Calculated properties

We ran GW (G0W0 from PBE) on ordered Na0.25Li0.75H [Pm-3m] and found that its calculated band gap is 5.4 eV.
When the (110) monoclinic indium digermanate surface (10.5 Å thick) is calculated with HSE06@PBE, the calculated band gap is 3.4 eV. As measured, bulk In2Ge2O7 (C2/m) has a band gap of 4.43 eV.
We ran hybrid DFT (HSE06) on B2PSb [P3m1] and found that its calculated band gap is 1.0 eV.
When the (11-20) Sr2H3I surface [P-3m1] (6.4 Å thick) is calculated with DFT (r2SCAN), the calculated band gap is 3.2 eV.
We ran DFT (LDA) on the (11-20) hexagonal diamond elemental silicon surface (d_slab = 11.4 Å, hydrogen termination) and found that its calculated band gap is 1.0 eV. Experimentally, bulk Si (4-layer polytype, P63/mmc) has a band gap of 1.2 eV (optical transmission).
We ran revPBE on the (110) gallium(III) antimonide surface (13.2 Å thick) and found that its calculated band gap is 0.5 eV. As measured, bulk GaSb (sphalerite, F-43m) has a band gap of 0.7 eV.
We ran HSE06@PBE on AlB5N6 [P-62m] and found that its calculated band gap is 5.2 eV.
When titanium trisulphide [P21/m] is calculated with hybrid DFT (HSE06), the calculated band gap is 1.1 eV. Measurements on TiS3 (P21/m) find a band gap of 1.3 eV.
We ran HSE03 on the (001) surface of MgO [Fm-3m] (8.4 Å film) and found that its calculated band gap is 4.7 eV. In experiments on bulk MgO (Fm-3m), the band gap is 7.8 eV.
When gamma-trisilicon tetranitride [Fd-3m] is calculated with HSE06@PBE, the calculated band gap is 4.7 eV. In experiments on it, the band gap is 5.05 eV.
When TiHfPbSrO6 [Pmm2] is calculated with hybrid DFT (HSE06), the calculated band gap is 3.7 eV.
We ran HSE06@PBE on ordered Mg0.5Zn0.5S0.5Se0.5 [R3m] and found that its calculated band gap is 2.7 eV.
When the (11-20) surface of LaCoO3 [R-3c] (10.8 Å film) is calculated with DFT (r2SCAN), the calculated band gap is 0.3 eV. Measurements on bulk LaCoO3 (rhombohedral distorted perovskite, R-3c) find a band gap of 0.6 eV.
When a slab cut parallel to the (010) plane of AlGaInAs3 (thickness ≈ 10 Å, indexed as {100} in the underlying tetragonal cell) is calculated with PW91, the calculated band gap is 0.8 eV.
When ordered Sn0.5Ge0.25Si0.25O2 [C2/m] is calculated with B3LYP, the calculated band gap is 4.0 eV.
We ran DFT-PBE on GaLiCs2H4F2 [C2/m] and found that its calculated band gap is 2.6 eV.